Computed values

formula & symmetry & functional & E$_{form}$ [eV atom⁻¹] & lab value \\
\hline
As$_4$B$_2$GeO$_{11}$ & No. 5 & HSE & -1.61 & - \\
Fe$_3$Si & No. 223 & revTPSS & -0.31 & Fe3Si (Fm-3m): formation enthalpy -93.8 kJ/mol (298 K) \\
AuCd$_2$Hg & No. 139 & r²SCAN & -0.07 & - \\
SSeTh & No. 216 & HSE06+D3 & -2.11 & - \\
AsC$_4$Li$_4$ & No. 11 & r²SCAN & -0.31 & - \\
rutile-type O$_2$Zr & - & r²SCAN+rVV10 & -3.73 & O2Zr (phase not stated): formation enthalpy -1080 kJ/mol (298 K) \\
VS & P63/mmc & r²SCAN+rVV10 & -1.34 & formation enthalpy -188 kJ/mol, or -0.974 eV/atom (B8, 298 K) \\
AsLi$_2$Rh & No. 216 & GGA-PBEsol & -0.55 & - \\
Zr2TiN4 & P21/c & r²SCAN & -1.73 & - \\
Fe3O5 & Ima2 & r²SCAN & -1.45 & - \\
geikielite (MgTiO3) & R-3 & r²SCAN & -3.24 & formation enthalpy -1570 kJ/mol (298 K, Kubaschewski's thermochemical tables) \\
As$_{12}$CoFe$_3$Lu & No. 148 & r²SCAN & -0.29 & - \\